DFT-r2SCAN predicts that tetragonal Ni2YbP2 in I4/mmm has a ρph(300 K) along the best-conducting direction (r2SCAN) of 7.61 μΩ·cm, a ratio of the largest to the smallest principal resistivity calculated with r2SCAN of 1.85, a phonon contribution to the resistivity at 77 K (Ziman formula, r2SCAN meta-GGA) of 1.42 μΩ·cm, a phonon-limited temperature coefficient of resistivity α (r2SCAN, 300 K) of 0.382 % per K, a τ_Drude (300 K, r2SCAN) of 25.3 fs and a r2SCAN plasma frequency of 4.20 eV.

DFT-r2SCAN predicts that hexagonal Nb2CN in P6_3/mmc has a magnetic moment per atom of 0.00 μ_B/atom.

Boltzmann transport at a constant relaxation time (r2SCAN's bands fitted to HSE06's, with spin-orbit coupling) gives gamma-PdCl2 (temperature: 300, bands: hse06, doping: 19) a p-type Seebeck coefficient S (10¹⁹ cm⁻³, 300 K, CRTA) of 352 μV K⁻¹, a conductivity effective mass m*c for 10¹⁹ cm⁻³ p-type doping at 300 K of 1.50 m0, a p-type complexity factor Nv*K* at 300 K and p = 10¹⁹ cm⁻³ of 1.0, a maximum p-type power factor at 300 K (τ = 10 fs) of 5.5 μW/(cm K²), a (S²σ)_max for hole doping along the highest-PF axis (CRTA, τ = 10 fs, T = 300 K) of 7.5 μW/(cm K²) and a best-to-worst-axis S²σ ratio at 300 K, at the hole concentration that maximizes the best-axis S²σ of 2.3.

r2SCAN+rVV10 predicts that orthorhombic BaBr2 in Pbca has an average volume per atom of 37.2 Å³ per atom. Experimentally, BaBr2 (Pnma) has a volume of 33.90 Å³/atom (diffraction).

r2SCAN+rVV10 gives Tl2HgSnTe4 in I-42m a mass density of 7.90 g/cm³, an E_compound − E_competing phases of -17 meV atom⁻¹ and a crystal binding energy relative to isolated atoms of 2.66 eV atom⁻¹.

r2SCAN+rVV10 predicts that Sn2SeI2 in R-3m has a mass density of 5.47 g/cm³, an E_compound − E_competing phases of 29 meV atom⁻¹ and a crystal binding energy relative to isolated atoms of 2.98 eV atom⁻¹.

r2SCAN+D4 gives rhombohedral Ge3Ir2Te3 in R-3 a calculated lowest direct bandgap of 0.52 eV.

a symmetry test for piezoelectricity gives Sr2BiScO6 in R-3 a maximum energy harvesting figure of merit e31,f²/ε of 0.0 GPa, a hydrostatic charge constant (dh) of 0.0 pC/N, a largest shear piezoelectric strain constant of 0.0 pC/N and a maximum thickness-shear mode (TSM) coupling k² of 0.0 %.

DFT-HSE06 gives monoclinic AuOBr in P2_1/c a calculated lowest direct bandgap of 1.07 eV.

DFT-r2SCAN gives tetragonal Tl3Ca2Sr in P4/mmm a mass density of 7.14 g/cm³, an E_compound − E_competing phases of 6 meV atom⁻¹, a crystal binding energy relative to isolated atoms of 2.56 eV atom⁻¹ and a total density of states (TDOS) at EF of 0.47 per eV per atom.

r2SCAN+rVV10 gives orthorhombic ScSeBr in Pmmn a calculated lowest direct bandgap of 1.80 eV.

DFT-r2SCAN predicts that hexagonal RuScAs in P-62m has an average volume per atom of 16.1 Å³ per atom.

r2SCAN+D4 predicts that orthorhombic BiLiSeBr2 in Cmcm has an E_form of -1.02 eV atom⁻¹.

DFT-HSE06 predicts that trigonal ZnGeTeO6 in P312 has an average volume per atom of 10.8 Å³ per atom.

DFT-HSE06 gives Tl4OCl2 in I-42m a calculated lowest direct bandgap of 1.62 eV.

DFT-r2SCAN predicts that cubic CsBH4 in F-43m has a magnetic moment per atom of 0.00 μ_B/atom.